Within HSE, NaSn(HPO4)F in Pnma is found to have a calculated band gap of 4.53 eV.
Within r²SCAN, TbNi4As2 in P4_2/mnm (remark: 4f levels left out) is found to have a calculated band gap of 0.00 eV.
Within HSE, Ba4Ag4Ge2Te9 in Pbam is found to have a calculated band gap of 0.80 eV.
GdV3O9 in C2/c was studied in r2SCAN+rVV10, where its calculated band gap equals 3.02 eV.
Within r2SCAN+rVV10, ordered CdTe0.75Se0.25 in P-43m is found to have a calculated band gap of 1.02 eV.
CuAs2O6 in C2/m was studied in HSE, where its calculated band gap equals 3.65 eV.
Within DD-RSH-CAM, Na2SiP2 in Ibam is found to have a calculated band gap of 1.95 eV.
Within r2SCAN+U+rVV10, Cu8NiV7O32 in Cm is found to have a calculated band gap of 0.42 eV.
Within HSE, Cd(SH)Br in Pmn2_1 is found to have a calculated band gap of 2.89 eV.
Within r2SCAN+rVV10, Mg2CdZn2Se5 in C2 is found to have a calculated band gap of 2.21 eV.
Within DD-r2SCANH, CaO2 (calcium peroxide) in C2/c is found to have a calculated band gap of 7.15 eV.
Within HSE, calcioaravaipaite (Ca2PbAlF9) is found to have a calculated band gap of 7.41 eV.
NaAg7Hf4(PO4)8 in P1 was studied in r2SCANh, where its calculated band gap equals 3.72 eV.
As16S17 in P2 was studied in HSE, where its calculated band gap equals 2.35 eV.
Within HSE, Nd2SiP in Cmcm (remark: 4f levels left out) is found to have a calculated band gap of 0.00 eV.
Within r2SCAN+rVV10, InSbSi2Te6 in P312 is found to have a calculated band gap of 0.30 eV.
Within HSE, BaBiO2Cl in Cmcm is found to have a calculated band gap of 4.37 eV. Measurements on it find a band gap of 3.71 eV (powder, UV-vis diffuse reflectance).
Within HSE06 with spin-orbit coupling, PdGeTe4 in P2/m is found to have a calculated band gap of 0.00 eV.
Zr3NbC4 in R-3m was studied in r2SCAN+rVV10, where its calculated band gap equals 0.00 eV.
Within r2SCAN0, CuSi23O48 in P1 is found to have a calculated band gap of 3.25 eV.
K3DyAs2S8 in C2/c was studied in HSE (remark: 4f levels left out), where its calculated band gap equals 2.77 eV.
Within DD-RSH-CAM, CO2 (carbon dioxide) in P4_2/mnm is found to have a calculated band gap of 12.23 eV.
Sr4As2O in I4/mmm was studied in DD-r2SCANH with spin-orbit coupling, where its calculated band gap equals 2.17 eV.
Within DD-RSH-CAM with spin-orbit coupling, CaTi2SnO6 in Amm2 is found to have a calculated band gap of 3.83 eV.